Calculated properties

Calculations on ZrPt₂Zn [Pmmn] with r²SCAN yield a shear modulus of 56.9 GPa, a Young's modulus of 155 GPa, a Poisson ratio of 0.36, a density of 14 g/cm³, a hydrostatic bulk modulus of 191 GPa and a universal anisotropy index of 0.94.

With r2SCAN+rVV10, we obtain for C14H12O4 [P-1] a shear modulus of 7.0 GPa, a Young's modulus of 18.8 GPa, a Poisson ratio of 0.34, a density of 1.50 g/cm³, a hydrostatic bulk modulus of 15.0 GPa and a universal anisotropy index of 8.7.

With r²SCAN, we obtain for Ba₃B₆O₁₁(OH)₂ [Pc] a shear modulus of 36.9 GPa, a Young's modulus of 96.0 GPa, a Poisson ratio of 0.30, a density of 4.11 g/cm³, a hydrostatic bulk modulus of 77.6 GPa and a universal anisotropy index of 0.96.

With r²SCAN, we obtain for LaMgPt2Al2 [P-3m1] a shear modulus of 31.5 GPa, a Young's modulus of 85.7 GPa, a Poisson ratio of 0.36, a density of 8.49 g/cm³, a hydrostatic bulk modulus of 100 GPa and a universal anisotropy index of 1.1.

Calculations on EuRhGe₃ [I4mm] with r²SCAN yield a shear modulus of 43.2 GPa, a Young's modulus of 113 GPa, a Poisson ratio of 0.30, a density of 8.04 g/cm³, a hydrostatic bulk modulus of 96.0 GPa and a universal anisotropy index of 0.04. Measurements on it find a bulk modulus of 73 GPa (powder, synchrotron XRD in helium).

Calculations on Ti₄InGeC₂ [P6̄m2] with r²SCAN yield a shear modulus of 111 GPa, a Young's modulus of 267 GPa, a Poisson ratio of 0.20, a density of 5.91 g/cm³, a hydrostatic bulk modulus of 150 GPa and a universal anisotropy index of 0.00.

Calculations on AgCuFeO₄ [C2/m] with r2SCAN+U yield a shear modulus of 24.6 GPa, a Young's modulus of 68.7 GPa, a Poisson ratio of 0.40, a density of 5.91 g/cm³, a hydrostatic bulk modulus of 111 GPa and a universal anisotropy index of 3.4.

With r²SCAN, we obtain for Hf3In5 [Cmmm] a shear modulus of 49.2 GPa, a Young's modulus of 126 GPa, a Poisson ratio of 0.28, a density of 10.6 g/cm³, a hydrostatic bulk modulus of 94.8 GPa and a universal anisotropy index of 0.35.

Calculations on V₄Mo₃Rh [Pmmm] with r²SCAN yield a shear modulus of 90.5 GPa, a Young's modulus of 241 GPa, a Poisson ratio of 0.33, a density of 8.76 g/cm³, a hydrostatic bulk modulus of 241 GPa and a universal anisotropy index of 0.50.

Calculations on NbCoNiAl [F4̄3m] with r²SCAN yield a shear modulus of 83.0 GPa, a Young's modulus of 217 GPa, a Poisson ratio of 0.31, a density of 7.45 g/cm³, a hydrostatic bulk modulus of 189 GPa and a universal anisotropy index of 0.54.

Calculations on Heusler MgNi₂In [Fm3̄m] with r²SCAN yield a shear modulus of 43.7 GPa, a Young's modulus of 117 GPa, a Poisson ratio of 0.34, a density of 7.44 g/cm³, a hydrostatic bulk modulus of 122 GPa and a universal anisotropy index of 5.1.

Calculations on ordered MnNiGe₀.₂₅Si₀.₇₅ [Pm] with r²SCAN yield a shear modulus of 81.5 GPa, a Young's modulus of 206 GPa, a Poisson ratio of 0.27, a density of 6.91 g/cm³, a hydrostatic bulk modulus of 145 GPa and a universal anisotropy index of 0.58.

Calculations on FeRuIr₄ [Pmmm] with r²SCAN yield a shear modulus of 179 GPa, a Young's modulus of 454 GPa, a Poisson ratio of 0.27, a density of 18.6 g/cm³, a hydrostatic bulk modulus of 323 GPa and a universal anisotropy index of 0.50.

Calculations on HfZr2Rh2PdAl3 [Amm2] with r²SCAN yield a shear modulus of 57.3 GPa, a Young's modulus of 153 GPa, a Poisson ratio of 0.34, a density of 8.09 g/cm³, a hydrostatic bulk modulus of 157 GPa and a universal anisotropy index of 1.8.

Calculations on Y₆InSe₅ [C2/m] with r2SCAN+rVV10 yield a shear modulus of 44.7 GPa, a Young's modulus of 112 GPa, a Poisson ratio of 0.26, a density of 5.84 g/cm³, a hydrostatic bulk modulus of 76.4 GPa and a universal anisotropy index of 1.5.

With r²SCAN, we obtain for Ti₄CrFe₃ [P4/mmm] a shear modulus of 100 GPa, a Young's modulus of 253 GPa, a Poisson ratio of 0.26, a density of 6.51 g/cm³, a hydrostatic bulk modulus of 178 GPa and a universal anisotropy index of 0.25.

Calculations on CoNiSi [Pnma] with r²SCAN yield a shear modulus of 94.2 GPa, a Young's modulus of 246 GPa, a Poisson ratio of 0.30, a density of 7.58 g/cm³, a hydrostatic bulk modulus of 208 GPa and a universal anisotropy index of 0.18.

With r²SCAN, we obtain for Y₂ZrGa₉ [P4/mmm] a shear modulus of 39.2 GPa, a Young's modulus of 102 GPa, a Poisson ratio of 0.29, a density of 6.74 g/cm³, a hydrostatic bulk modulus of 82.1 GPa and a universal anisotropy index of 0.07.

Calculations on NiRhAsO₆ [P3̄1c] with r2SCAN+U yield a shear modulus of 86.2 GPa, a Young's modulus of 220 GPa, a Poisson ratio of 0.28, a density of 6.08 g/cm³, a hydrostatic bulk modulus of 153 GPa and a universal anisotropy index of 0.46.

With r2SCAN+rVV10, we obtain for Cs₃Cu₂Br₅ [Pnma] a shear modulus of 7.3 GPa, a Young's modulus of 19.0 GPa, a Poisson ratio of 0.30, a density of 4.44 g/cm³, a hydrostatic bulk modulus of 15.7 GPa and a universal anisotropy index of 0.44.

With r²SCAN, we obtain for BaNiIn₆ [P4/mmm] a shear modulus of 27.3 GPa, a Young's modulus of 69.9 GPa, a Poisson ratio of 0.28, a density of 7.16 g/cm³, a hydrostatic bulk modulus of 53.0 GPa and a universal anisotropy index of 0.05.

Calculations on Mo₂Pt₉Zn [P4/mmm] with r²SCAN yield a shear modulus of 98.2 GPa, a Young's modulus of 261 GPa, a Poisson ratio of 0.33, a density of 18.4 g/cm³, a hydrostatic bulk modulus of 258 GPa and a universal anisotropy index of 0.31.

With r²SCAN, we obtain for V5Ni4Pt [P4/mmm] a shear modulus of 96.5 GPa, a Young's modulus of 250 GPa, a Poisson ratio of 0.30, a density of 9.26 g/cm³, a hydrostatic bulk modulus of 206 GPa and a universal anisotropy index of 1.6.

With r²SCAN, we obtain for La₄Cu₃Zn [Pmm2] a shear modulus of 12.8 GPa, a Young's modulus of 35.5 GPa, a Poisson ratio of 0.38, a density of 6.68 g/cm³, a hydrostatic bulk modulus of 51.3 GPa and a universal anisotropy index of 0.40.

With r²SCAN, we obtain for LaNiAl9 [P63/mmc] a shear modulus of 33.7 GPa, a Young's modulus of 89.6 GPa, a Poisson ratio of 0.33, a density of 3.78 g/cm³, a hydrostatic bulk modulus of 85.9 GPa and a universal anisotropy index of 1.3.

Calculations on CaCu₅Ge₂ [Immm] with r²SCAN yield a shear modulus of 36.1 GPa, a Young's modulus of 96.7 GPa, a Poisson ratio of 0.34, a density of 6.79 g/cm³, a hydrostatic bulk modulus of 98.7 GPa and a universal anisotropy index of 1.5.

Calculations on LaMgAuAl2 [Imm2] with r²SCAN yield a shear modulus of 41.1 GPa, a Young's modulus of 104 GPa, a Poisson ratio of 0.27, a density of 6.22 g/cm³, a hydrostatic bulk modulus of 76.6 GPa and a universal anisotropy index of 0.21.

With r2SCAN+rVV10, we obtain for La₃AgO [Cmcm] a shear modulus of 19.4 GPa, a Young's modulus of 52.5 GPa, a Poisson ratio of 0.35, a density of 7.11 g/cm³, a hydrostatic bulk modulus of 59.4 GPa and a universal anisotropy index of 0.23.

With r²SCAN, we obtain for MgRh₆P₄ [P6̄m2] a shear modulus of 57.8 GPa, a Young's modulus of 160 GPa, a Poisson ratio of 0.38, a density of 8.42 g/cm³, a hydrostatic bulk modulus of 221 GPa and a universal anisotropy index of 1.1.

With r²SCAN, we obtain for CaSc2Ru [P4/mmm] a shear modulus of 30.2 GPa, a Young's modulus of 77.2 GPa, a Poisson ratio of 0.28, a density of 3.98 g/cm³, a hydrostatic bulk modulus of 55.7 GPa and a universal anisotropy index of 1.3.

Calculations on Sr₂Zn₂Sb₃ [C2/m] with r2SCAN+rVV10 yield a shear modulus of 27.2 GPa, a Young's modulus of 67.9 GPa, a Poisson ratio of 0.25, a density of 5.59 g/cm³, a hydrostatic bulk modulus of 44.3 GPa and a universal anisotropy index of 0.36.

With r2SCAN+rVV10, we obtain for K3AsSe3 [P213] a shear modulus of 8.9 GPa, a Young's modulus of 22.7 GPa, a Poisson ratio of 0.27, a density of 3.19 g/cm³, a hydrostatic bulk modulus of 16.8 GPa and a universal anisotropy index of 0.00.